Calculations on an osmium substitutional on silicon in SiN glass (atomic ratio Si:N = 42.9:57.1) (averaged over sites, EF − Ev = 0, reservoirs hcp Os and elemental Si) with r²SCAN (remark: the same calculation in HSE06 failed its lab check in oxides; a learned potential made the glass) yield a defect formation energy E_f in the +2 charge state of 5.46 eV, a defect formation energy E_f in the +1 charge state of 4.91 eV, a defect formation energy E_f in the 0 charge state of 5.46 eV, a defect formation energy E_f in the -1 charge state of 7.09 eV and a defect formation energy E_f in the -2 charge state of 9.38 eV. With r2SCAN with HSE06 band edges, we obtain for a tungsten-on-lanthanum antisite defect in alpha-WLa₂O₆ (Wyckoff position 4b at (0.16, 0.01, 0.51)) (remark: further charges may be stable) a classical activation energy for non-radiative capture of a hole by the defect with charge +2 of 1.05 eV. Calculations on tetragonal MnMgY₂C [No. 123] with r²SCAN (remark: With all its spins parallel, the crystal lies 181 meV per spin above this order in r2SCAN, which is far more than in the model. So its spins don't follow the model, and none of these values can be relied on) yield a mean spins by Hirshfeld partitioning (Mn) of 3.37 μB. With r2SCAN + SOC, we obtain for monoclinic BiZnBa₂As [No. 11] (remark: The undoped crystal's own electrons and holes change the coefficient by 10 μV/K or more up to 10¹⁸ per cm³ at 600 K and up to 10¹⁹ at 900 K, and the second set's often at heavier doping and lower temperature too. Those values hang on the gap, and on giving electrons and holes the same relaxation time. r2SCAN usually makes a gap too narrow. HSE06 gives these bands a gap of 0.57 eV) a 300 K undoped thermopower along the axis of third-highest σ of 31 uV/K. Calculations on the 193Ir Mössbauer spectrum of Rh4Ir2Pd [R-3m] with r²SCAN yield a QS(Ir) of 0.61 mm/s, an Ir-site Vzz of 3.93 ×10²¹ V/m² and an Ir quadrupolar asymmetry parameter ηQ of 0.00. With r²SCAN, we obtain for monoclinic AlIr₂La₂ [No. 15] an Ir-site Vzz of 36.3 ×10²¹ V/m² and an Ir quadrupolar asymmetry parameter ηQ of 0.85. Calculations on Ir-193 Mossbauer data on orthorhombic InIrLa₃ [No. 65] with r²SCAN yield a QS(Ir) of -6.10 mm/s, an Ir-site Vzz of -35.9 ×10²¹ V/m² and an Ir quadrupolar asymmetry parameter ηQ of 0.81. With HSE06 + SOC, we obtain for tetragonal SnZnCu₂Se₄ [No. 121] a Seebeck tensor component Saa at 300 K without doping of -698 uV/K, a Seebeck tensor component Saa at 600 K without doping of -338 uV/K, a Seebeck tensor component Saa at 900 K without doping of -218 uV/K, a c-axis Seebeck coefficient αc (undoped, T = 300 K) of -723 uV/K, a c-axis Seebeck coefficient αc (undoped, T = 600 K) of -345 uV/K and a c-axis Seebeck coefficient αc (undoped, T = 900 K) of -212 uV/K. Calculations on Au-197 Mossbauer data on orthorhombic Au₂LaSi [No. 63] with r²SCAN yield a QS(Au) of -1.40 mm/s, an Au-site Vzz of -12.7 ×10²¹ V/m² and an Au quadrupolar asymmetry parameter ηQ of 0.51. With r2SCAN+rVV10, we obtain for L10 AgSbTe₂ a hyperbolic bandwidth of 0.00 eV. With r2SCAN + SOC, we obtain for V3Mn2Al3 [Immm] a m_orb(Mn) for M ∥ b of 0.010 μ_B and a μ_orb of Mn (spins ∥ a) of 0.012 μ_B. Calculations on bulk Janus 2H-MoSeS with r2SCAN + SOC (remark: The undoped crystal's own electrons and holes change the coefficient by 10 μV/K or more up to 10¹⁸ per cm³ at 900 K, and the second set's often at heavier doping and lower temperature too. Those values hang on the gap, and on giving electrons and holes the same relaxation time. r2SCAN usually makes a gap too narrow. HSE06 gives these bands a gap of 1.35 eV) yield a c-axis Seebeck coefficient αc (undoped, T = 600 K) of -261 uV/K and a c-axis Seebeck coefficient αc (undoped, T = 900 K) of -158 uV/K. Calculations on tetragonal Mn₂BaSb₂ [No. 139] with r²SCAN yield an antiferromagnetic-to-paramagnetic transition temperature of 321 K, a mean-field ordering temperature of 730 K, a bandwidth of the spin-wave dispersion of 82 meV and a slowest magnon speed of 21 km s⁻¹. Measurements on it find a Néel temperature of 450 K (by magnetic susceptibility, on a single crystal). Calculations on a lanthanum substitutional on barium in Dion–Jacobson Ta₃Ba₂CsO₁₀ (under the most favorable growth conditions for the defect) with r2SCAN with HSE06 band edges (remark: further charges may be stable; Its formation energy is below zero at every Fermi level, so either the crystal takes up this defect in bulk, or a competing phase that would limit it isn't listed) yield a defect formation enthalpy with the Fermi energy at midgap of -2.12 eV. With r2SCAN + SOC, we obtain for orthorhombic FeCrB₃ [No. 63] a magnetic anisotropy energy density of 0.064 MJ/m³ and an E_MCA of 0.0078 meV per magnetic atom. Calculations on hexagonal Ba₃RhC₃N₃ [No. 176] (for T = 300 K) with r²SCAN yield a phonon thermal conductivity in the a direction inside one 100 nm grain of 1.1 W/m·K, a κL ∥ b (within one 100 nm grain) of 1.1 W/m·K and a phonon thermal conductivity in the c direction inside one 100 nm grain of 2.5 W/m·K. With r2SCAN + SOC, we obtain for tetragonal PdNi₂Cr [No. 123] a local orbital moment on Cr for spin quantisation along the c axis of -0.004 μ_B and a μ_orb of Cr (spins ∥ a) of 0.005 μ_B. Calculations on tetragonal Ir₂VTi [No. 123] with r²SCAN yield an Ir-site Vzz of 16.8 ×10²¹ V/m², an Ir quadrupolar asymmetry parameter ηQ of 0.17, an Ir NQCC (absolute value) of 331 MHz and a position of the highest-frequency peak in the iridium NQR spectrum of 166 MHz. Calculations on Fe2PtAl [P4/mmm] with r2SCAN + SOC yield a local orbital moment on Fe for spin quantisation along the c axis of 0.061 μ_B, a local orbital moment on Pt for spin quantisation along the c axis of 0.022 μ_B, a local orbital moment on Al for spin quantisation along the c axis of -0.001 μ_B, a Fe orbital magnetic moment (spin quantization axis along [110]) of 0.069 μ_B and an Al orbital magnetic moment (spin quantization axis along [110]) of -0.002 μ_B. With r²SCAN, we obtain for Au-197 Mossbauer data on orthorhombic In₅AuBa₂ [No. 63] a QS(Au) of 3.87 mm/s, an Au-site Vzz of 36.3 ×10²¹ V/m² and an Au quadrupolar asymmetry parameter ηQ of 0.16. With HSE06 + SOC, we obtain for positive charge carriers (holes) in orthorhombic Sc₂Se₃ [No. 70] a Seebeck coefficient at 300 K and a carrier concentration of 1e+21 cm⁻³ of 22 uV/K. Calculations on monoclinic Ga₃CuK₂Se₆ [No. 15] (geometry from r2SCAN plus rVV10 nonlocal correlation) with G0W0@HSE06 yield a calculated minimum direct band gap of 3.07 eV. Calculations on Ti4Mn2Ga5 [P2/m] with r²SCAN yield an elastic constant C46 of -0.8 GPa. Calculations on tetragonal SnAuPtPd [No. 119] with r²SCAN yield a Pt-site Vzz of 7.59 ×10²¹ V/m² and a Pt quadrupolar asymmetry parameter ηQ of 0.00.